Computed values

When Sn3GeSi2N8 [Pm] (+2.4% biaxial strain in the (001) plane) is calculated with HSE06@PBE, the theoretical band-gap energy is 2.40 eV. When Mg3Se2S [Cmc21] (+1.5% biaxial strain in the (010) plane, other dimensions held) is calculated with HSE06@PBE, the theoretical minimum direct energy gap is 3.683 eV. We ran MACE-MPA-0 (machine-learned potential) on Mg3Y2As4 [P-43m, no. 215] (under biaxial strain of -0.75% in the (001) plane) and found that its volume is 29.3 A^3/atom. We ran DFT (PBE) on InGaNAs [P3m1, no. 156] (+3% uniaxial deformation along [0001], cell otherwise fixed) and found that its average DOS within approximately ±0.2 eV of the Fermi level is 0.123 states/eV per atom. We ran DFT (PBE) on CsRbLi4Cl6 [C2/m, no. 12] and found that its volume is 24.5 A^3/atom. When Mg2CdZnO4 [P3m1, no. 156] (under biaxial strain of +2.4% in the (11-20) plane) is calculated with DFT-LDA, the theoretical minimum direct energy gap is 0.703 eV. When TiCu [P-6m2] is calculated with SCAN, the average DOS within approximately ±0.2 eV of the Fermi level is 1.023 states/eV per atom and the Fermi velocity averaged over the Fermi surface is 3.096 10⁵ m/s. When tetragonal potassium hexabromostannate (under biaxial strain of +1.2% in the (001) plane) is calculated with PBE0@PBE, the theoretical minimum direct energy gap is 3.305 eV. When NbMoS4 [P-6m2, no. 187] is calculated with r²SCAN+D3(BJ)-ATM, the volume is 18.9 A^3/atom. As measured, AlSb (F-43m) has a volume of 28.86 Å³/atom (diffraction). We ran PET-MAD-S 1.6 (machine-learned potential) on B1 aluminum antimonide and found that its volume is 23.5 A^3/atom. We ran DFT (PBEsol) on a freestanding sheet of SnSeS and found that its theoretical band-gap energy is 0.85 eV. We ran PBE+U on Ag5Sb2Ni3O10 [P-1, no. 2] and found that its volume is 13.2 A^3/atom. When unstrained CdS (wurtzite, zincblende) is measured, the density is 4.82 g/cm³ (300 K). We ran DFT (PBEsol) on cadmium sulfide (CdS) [P6_3mc, no. 186] (under biaxial strain of +1.5% in the (10-10) plane) and found that its c-axis lattice parameter is 27.32 Å, its density is 4.774 g/cm3, its average nearest-neighbor distance is 2.533 Å, its smallest first-neighbour distance of cadmium is 2.532 Å, its first-shell Cd bond distance (max.) is 2.542 Å and its lattice strain perpendicular to the (10-10) planes is -1.671 %. We ran DFT (PBE) on Ti2Nb2Co5Ni [P4/mmm] (-1.5% uniaxial strain along [110]) and found that its net magnetization is 0.44 μ_B/atom. When Si4C3 [R-3m, no. 166] is calculated with SevenNet-0 (machine-learned potential), the ΔEf is 0.30 eV per atom. When InAlNSb [R3m, no. 160] (-0.75% axial strain in the [1-100] direction) is calculated with DFT (PBE), the volume is 22.2 A^3/atom.